DFT results

1T-manganese diselenide in P-3m1, no. 164 was studied in DFT-HSE06, where its net spin moment equals 1.00 μB per atom. Experimentally, MnSe2 (P-3m1) has a saturation moment per atom of 1.3 μB (monolayer, film, approximate, MBE-grown on GaSe-seeded GaAs).
Within DFT-HSE06, ordered Mo0.5W0.5Si0.5Ge1.5 in Amm2, no. 38 (1 + 1 superlattice) is found to have a calculated Eg of 0.00 eV.
GdScCu4 in Pmna (2 + 2 superlattice) was studied in DFT-PBEsol, where its mean Sc–neighbor distance (16 nearest neighbors) equals 3.041 Å.
Ni2Ta3 in I4/mmm, no. 139 was studied in PET-OMat-S (machine-learned potential), where its single-crystal elastic constant C44 equals 82.73 GPa and its VRH Poisson's ratio equals 0.398.
Within optB88-vdW, ordered K0.5Na0.5CuTe in P-3m1, no. 164 is found to have a K0 of 36 GPa.
ScTiCuAl3 in P3m1 (1 + 1 superlattice) was studied in DFT-r2SCAN, where its calculated Eg equals 0.00 eV.
Within EAM (force field), hcp Ag in P63/mmc is found to have a single-crystal elastic constant C44 of 22.19 GPa, a VRH Poisson's ratio of 0.369, an isotropic aggregate VP of 3.733 km s⁻¹, a transverse sound velocity vt of the polycrystalline aggregate of 1.700 km s⁻¹ and a Debye temperature ΘD from the average sound velocity of 221.0 K. As measured, Ag (Fm-3m) has a longitudinal speed of sound of 3.6 km/s (isotropic) and a transverse speed of sound of 1660 m/s. As measured, Ag (fcc, Fm-3m) has a Poisson's ratio of 0.367. As measured, Ag (phase not stated) has a Debye temperature of 215 K (35 to 873 K, calorimetric, fit over the temperature range).
Within r2SCAN+D3(BJ), a freestanding sheet of ordered AgBr0.5I0.5 (remark: doubtful) is found to have a valence band maximum below the vacuum level of 6.30 eV.
Within DFT-r2SCAN, LaCeAu2Sb2Bi2 in Pmm2, no. 25 (1 + 1 superlattice) is found to have an average DOS within approximately ±0.4 eV of the Fermi level of 0.477 states/eV per atom, a spin polarization ratio near the Fermi energy of 30.85 % and a highest spin moment of any atom of 0.864 Bohr magnetons.
Within r2SCAN+D3(BJ), SnTiS4 in C2/m, no. 12 is found to have a mean S–neighbor distance (3 nearest neighbors) of 2.501 Å.
Ir4W in I4/m, no. 87 was studied in DFT-PBEsol, where its average DOS within approximately ±0.4 eV of the Fermi level equals 0.847 states/eV per atom.
Lu3InC in Pm-3m was studied in DFT-r2SCAN, where its average volume per atom equals 21.7 Å^3/atom.
Al2Ni4Ir2C in P4/mmm, no. 123 was studied in DFT-r2SCAN, where its calculated Eg equals 0.00 eV.
Ni8IrCoNb2 in Pmn2_1, no. 31 (2 + 2 superlattice) was studied in PET-OMat-S (machine-learned potential), where its K0 equals 221 GPa.
Cr2ZrSe in Cmcm, no. 63 was studied in BEEF-vdW (remark: not the ground state; doubtful: it includes the strain energy of another functional's geometry), where its ΔEf equals -0.07 eV per atom.
Within DFT-PBEsol, Sn2PtSrGe in I4mm, no. 107 is found to have a ΔEf of -0.66 eV per atom.
Within DFT-HSE06, ordered Cs0.5K0.5BaSb in P-6m2, no. 187 (2 + 2 superlattice) is found to have an average volume per atom of 40.8 Å^3/atom.
bismuth orthotantalate in I4_1/amd, no. 141 was studied in SevenNet-0 (machine-learned potential), where its average volume per atom equals 16.1 Å^3/atom. As measured, BiTaO4 (Pnna) has a volume of 13.72 Å³/atom (diffraction).
Within DFT-PBEsol, Bi2CuFe3Sb2Te4 in P1, no. 1 (2 + 2 superlattice) (remark: not the ground state) is found to have a calculated Eg of 0.00 eV.
ruthenia in P4_2/mnm, no. 136 was studied in DFT-r2SCAN, where its ΔEf equals -1.22 eV per atom. Experimentally, RuO2 (P42/mnm) has a formation enthalpy of -313.5 kJ/mol (298.15 K, solid-electrolyte emf with measured heat capacities).
Within DFT-PBEsol, Zn4PtPdY6 in Pmmm, no. 47 (2 + 2 superlattice) is found to have a calculated Eg of 0.00 eV.
Within GLLB-SC, ordered MgS0.25Se0.75 in I-42m, no. 121 (remark: doubtful) is found to have a mh* (harmonic average over directions) of 0.687 m₀.
Within LAK, SnAgCuMgTe4 in P222, no. 16 (1 + 1 superlattice) is found to have a calculated Eg of 0.00 eV.
Within PET-MAD-S 1.6 (machine-learned potential), FrKAu2Te2 in P-3m1 is found to have a single-crystal elastic constant C44 of 10.53 GPa, a maximum zone-centre vibrational frequency of the computational cell of 110.0 cm⁻¹, a VRH Poisson's ratio of 0.316, an isotropic aggregate VP of 2.631 km s⁻¹, a transverse sound velocity vt of the polycrystalline aggregate of 1.365 km s⁻¹ and a Debye temperature ΘD from the average sound velocity of 139.8 K.